Formula & Symmetry & System & Functional & Remark & Result & lab value \\
\hline
hexagonal diamond Si & P63/mmc & +3% biaxial strain in the (0001) plane & DFT (LDA) & - & volume per atom 21 Å^3/atom & unstrained Si (Fd-3m): volume = 20.02 Å³/atom (diffraction) \\
ordered PbTi$_{0.5}$Zr$_{0.5}$O$_3$ & P4/mmm, #123 & - & DFT (r2SCAN) & - & a 5.710 angstrom; c lattice constant 4.078 angstrom; volumetric mass density 8.109 g/cm3; ⟨d$_{NN}$⟩ 2.159 angstrom & - \\
HfCr$_3$N$_4$ & Cmmm, #65 & on the lattice of HfTi3N4 & DFT (PBE) & - & density of states N(E) averaged over approximately E$_F$ ± 0.2 eV 0.269 states/eV per atom; spin polarisation of the electronic states near the Fermi level 14.13 %; maximum site-projected spin moment 2.703 Bohr magnetons & - \\
TiWO$_5$ & Amm2, #38 & +1.2% biaxial strain in the (001) plane & DFT (PBE) & - & volume per atom 14 Å^3/atom & - \\
ZrMo2HfSi4 & Pmm2 & at 4 GPa & rev-vdW-DF2 & - & density of states N(E) averaged over approximately E$_F$ ± 0.2 eV 0.418 states/eV per atom & - \\
In3Ga3Al2N8 & Cm & -3% biaxial strain in the (100) plane & DFT (PBE) & - & directional harmonic mean hole mass ⟨1/m$_h$*⟩⁻¹ 0.416 m0; E$_{strain}$ 24.75 meV/atom; mean in-plane stress σ$_∥$ (positive = tensile) -10.63 GPa & - \\
AgSn$_3$ & P$\bar{6}$m2, #187 & - & MACE-MPA-0 (machine-learned potential) & - & Hill shear modulus 3.51 GPa; aggregate Young's modulus Y (VRH) 10.29 GPa; C$_{11}$ 52.84 GPa; C$_{12}$ 48.98 GPa; C$_{13}$ 47.29 GPa; C$_{33}$ 59.88 GPa & - \\
ordered Cd$_{0.25}$Zn$_{0.75}$S & P3m1, #156 & +1% biaxial strain in the (0001) plane & DFT (PBEsol) & - & theoretical lowest direct bandgap 1.522 eV & Cd0.25Zn0.75S (alloy, P63mc): band gap = 3.2 eV (film, optical absorption) \\
CrVO$_4$-III & - & +2.4% biaxial strain in the (010) plane & DFT (PBEsol) & not the ground state & a 5.666 angstrom; lattice parameter b 8.022 angstrom; c lattice constant 6.142 angstrom; volumetric mass density 3.972 g/cm3; ⟨d$_{NN}$⟩ 1.754 angstrom; d$_{min}$(O–first shell) 1.664 angstrom & CrVO4 (Cmcm): a = 5.568, b = 8.208, c = 5.977 Å (diffraction, on the paper's own axes) \\
HgZnSe2 & P3m1 & - & Stillinger-Weber (force field) & - & C$_{44}$ 17.41 GPa; ν$_{VRH}$ 0.331; v$_L$ (polycrystal) 3.573 km/s; polycrystalline transverse sound velocity 1.797 km/s; Debye temperature from elastic wave velocities 204.4 K & - \\
ZrW$_2$MoN$_4$ & P3m1, #156 & +1% uniaxial strain along [11-20] & DFT (PBEsol) & - & density of states N(E) averaged over approximately E$_F$ ± 0.2 eV 0.365 states/eV per atom; E$_{strain}$ 1.509 meV/atom; σ$_{uniaxial}$ (tensile > 0) 4.642 GPa & - \\
Cd6S5Se & P3m1 & -0.8% biaxial strain in the (10-10) plane & GLLB-SC & - & theoretical lowest direct bandgap 1.903 eV & - \\